Simulation summary

With GGA-PBE, we obtain for orthorhombic tridymite (SiO2) [C2221] (remark: without LO-TO splitting) a highest optical phonon frequency at Γ of 1220 cm-1. In the lab, SiO2 (rutile (stishovite), P42/mnm) shows a highest zone-centre phonon of 967 cm⁻¹ (Raman scattering).
Calculations on ScInSiS [P3m1] with PBE+D3(BJ) yield an avg. Fermi velocity v_F of 2.623 10⁵ m/s, a shear modulus (VRH average) of 22.54 GPa, a VRH Young's modulus of 59.31 GPa, an elastic constant C11 of 91.09 GPa, an elastic constant C12 of 56.34 GPa and an elastic constant C13 of 15.44 GPa.
With r²SCAN0, we obtain for Sr₄ZrTi₃O₁₂ [Pmmm] a calculated smallest direct gap of 4.662 eV.
Calculations on sinoite (disilicon dinitride oxide) (at 10 GPa) with GGA-PBE yield a minimum optical phonon frequency ω_min at the Γ point (imaginary modes negative) of 212.4 cm-1, an ε_∞ (isotropic average) of 3.447 and a static refractive index n(0) averaged over directions of 1.857. Experiment gives Si2N2O (sinoite, Cmc21) at ambient pressure a refractive index of 1.855 (at 589 nm, middle principal value).
With PBE0, we obtain for HfZrTi₂O₈ [Cmm2] a calculated bandgap energy of 4.52 eV.
Calculations on Cd₂SSe [Cm] with PBE0 yield a calculated smallest direct gap of 2.374 eV.
Calculations on ilmenite-type ZnTiO3 [R-3] (+1.2% biaxial strain in the (11-20) plane) with GGA-PBEsol yield a ΔE vs. the undeformed cell of 2.210 meV atom⁻¹ and a half-trace of the in-plane stress tensor (compression negative) of 3.298 GPa.
Calculations on NaLiIr₂O₄ [P2/m] with GGA-PBE yield a volume per atom of 10.9 Å³ per atom.
With LDA+U, we obtain for CdCl2-type nickel chloride [R-3m] (at 3 GPa) a magnetic moment per atom of 0.67 μB/atom.
Calculations on Zn5S3Te2 [R3m] (-3% uniaxial strain along [11-20]) with GGA-PBEsol yield a calculated bandgap energy of 0.00 eV.
Calculations on Sn₂N₂S [P6₃/mmc] with GGA-PBEsol (remark: without LO-TO splitting) yield a highest optical phonon frequency at Γ of 571 cm-1.
Calculations on AlB₄N₃As₂ [Cm] with PET-OMAD-S+D3(BJ) (machine-learned potential) yield an E_form of -0.31 eV/atom.
Calculations on TiWSi₄ [Amm2] (+1.6% biaxial strain in the (001) plane) with GGA-PBE yield an a of 3.956 Å, a unit-cell parameter b of 3.435 Å, a unit-cell edge length c of 12.77 Å, a ρ of 6.586 g/cc, a nearest-neighbor distance averaged over all atoms of 2.590 Å and a shortest Ti–neighbor distance in the first coordination shell of 2.663 Å.
With r²SCAN+rVV10, we obtain for CdSnO2 [P4/nmm] a volume per atom of 15.7 Å³ per atom.
With PET-OMat-S (machine-learned potential), we obtain for Al₃InN₄ [Pm-3m] a minimum optical phonon frequency ω_min at the Γ point (imaginary modes negative) of 168.1 cm-1.
With GGA-PBEsol, we obtain for W3TaSi5 [Cm] a volume per atom of 14.4 Å³ per atom.
Calculations on TaAl [P4/mmm] with PET-OMat-S (machine-learned potential) yield a shear modulus (VRH average) of 53.29 GPa, a VRH Young's modulus of 143.2 GPa, an elastic constant C11 of 333.4 GPa, an elastic constant C12 of 19.18 GPa, an elastic constant C13 of 108.5 GPa and an elastic constant C33 of 236.4 GPa.
With GGA-PBEsol, we obtain for Ag3Cu3Pb2 [Pmm2] a calculated bandgap energy of 0.00 eV.
With DFT-LDA, we obtain for CoNiSi₂ [Pmm2] a DOS within ~0.2 eV of E_F of 0.469 states/eV per atom, an avg. Fermi velocity v_F of 3.267 10⁵ m/s and a maximum atom-resolved spin moment of 0.000 μ_B.
Calculations on Sr2RuSnO6 [P4/mbm] with GGA-PBEsol yield a DOS within ~0.4 eV of E_F of 0.312 states/eV per atom, a spin polarisation in the vicinity of the Fermi level of -14.84 %, a maximum atom-resolved spin moment of 0.999 μ_B and an energy relative to the ordered I4/m structure of -33.30 meV atom⁻¹.
Calculations on La₂CuAl [P4/mmm] (-1.5% uniaxial strain along [001], other dimensions held) with GGA-PBE yield a DOS within ~0.2 eV of E_F of 0.869 states/eV per atom, an avg. Fermi velocity v_F of 3.190 10⁵ m/s, a ΔE vs. the undeformed cell of 1.550 meV atom⁻¹ and a σ_uniaxial (tensile > 0) of -1.181 GPa.
Calculations on B₅AlN₄P₂ [Cm] with GGA-PBE yield a ρ of 2.542 g/cc, a nearest-neighbor distance averaged over all atoms of 1.601 Å, an a of 11.54 Å, a unit-cell parameter b of 2.700 Å, a unit-cell edge length c of 8.694 Å and a lattice parameter β (conventional cell) of 106.4 °.
With GFN1-xTB (tight binding), we obtain for rock-salt GaN [Fm-3m] a relative energy vs. the wurtzite polymorph of 381.3 meV atom⁻¹.
With GGA-PBE, we obtain for ZrTiO₄ (zirconium titanate) [P2₁/m] (at 10 GPa) a volume per atom of 10.4 Å³ per atom.